Simulation summary

At the WC level, CuAlS2 (P63/mmc) shows a theoretical band gap of 1.3 eV. As measured, CuAlS2 (chalcopyrite, I-42d) has a band gap of 3.5 eV.

According to r2SCAN, Rb₂P₂SO₅ (Imm2) has a lowest optical phonon at the zone centre (negative if imaginary) of -62.15 cm⁻¹, a mean electronic relative permittivity of 2.322 and a long-wavelength refractive index (mean over directions) of 1.524.

At the HSE06 level, CsLi₂F₃ (I4/mmm) shows an energy of formation of -2.9 eV per atom.

At the PBEsol level, SrCuGe₂ (R-3m) (remark: without LO-TO splitting) shows a top optical phonon of 210 cm⁻¹.

At the PBEsol level, ordered In₀.₇₅Al₀.₂₅As₀.₅Sb₀.₅ (Pmm2) (remark: without LO-TO splitting) shows a top optical phonon of 316 cm⁻¹.

According to vdW-DF-cx, dimagnesium carbide (Fm-3m) (+1.5% biaxial strain in the (001) plane) (remark: without LO-TO splitting) has a top optical phonon of 373 cm⁻¹.

According to AM05, CsInS2 (I4/mcm) has a theoretical smallest direct gap of 2.252 eV.

At the PBEsol level, CaCuAl₆ (P4/mmm) shows a bulk modulus of 74 GPa.

According to PET-OMat-S (machine-learned potential), WRh₃ (P6₃/mmc) has a volume of 14 Å³ per atom. Experiment gives it a volume of 14.00 Å³/atom (diffraction).

At the r2SCAN level, In2Al2AsSb3 (Pmm2) shows a lattice constant a of 4.401 Å, a lattice constant b of 4.424 Å, a lattice constant c of 12.49 Å, a density of 4.941 g/cm³ and a mean distance to the nearest neighbour of 2.657 Å.

According to LDA+SOC, In2AuAg (Fm-3m) has a volume of 19 Å³ per atom.

According to r2SCAN, HgAl₂PbBr₄ (C2/m) has a density of 4.798 g/cm³, a mean distance to the nearest neighbour of 2.663 Å, a lattice constant a of 14.15 Å, a lattice constant b of 4.328 Å, a lattice constant c of 9.460 Å and a β of the conventional cell of 110.9 °.

At the PBEsol level, Sr₂MnHgO₂Se₂ (Cm) shows a bulk modulus of 57 GPa.

At the LDA level, TaMoRu₂Au₂ (Amm2) shows a density of states within about 0.4 eV of the Fermi level of 0.707 states/eV per atom.

At the TM level, SrPtSb (P-6m2) shows a density of states within about 0.2 eV of the Fermi level of 0.474 states/eV per atom and a mean Fermi velocity of 6.313 10⁵ m/s.

At the PBEsol level, RuIn3 (P42/mnm) (+2% biaxial strain in the (110) plane, other dimensions held) shows a theoretical smallest direct gap of 0.484 eV.

According to PET-OMat-S (machine-learned potential), YZr₅Al₄ (P4/mmm) has a bulk modulus of 86 GPa.

According to vdW-DF3-opt2, BeTe (F-43m) (-1% uniaxial strain along [001]) has a theoretical band gap of 1.9 eV. Experimentally, unstrained BeTe (F-43m) has a band gap of 2.8 eV (indirect).

At the HSE06 level, Ge₄SnC₃ (P3m1) shows a density of states within about 0.2 eV of the Fermi level of 0.097 states/eV per atom.

At the r2SCAN+rVV10 level, zinc orthotitanate (Fd-3m) shows a volume of 11 Å³ per atom. Experiment gives Zn2TiO4 (P4322) a volume of 10.81 Å³/atom (diffraction).

At the PBEsol level, Cu2CdSiS3Se (Cm) shows a lowest optical phonon at the zone centre (negative if imaginary) of 53.76 cm⁻¹.

At the PBEsol level, titanium orthosilicate (Cmmm) shows a theoretical smallest direct gap of 1.079 eV.

According to optB88-vdW, hafnium ditelluride (P6₃mc) has a volume of 32 Å³ per atom.

At the r2SCAN level, Mg₂Cd₅Te₇ (Imm2) shows a mean electron mass of 0.13 electron masses.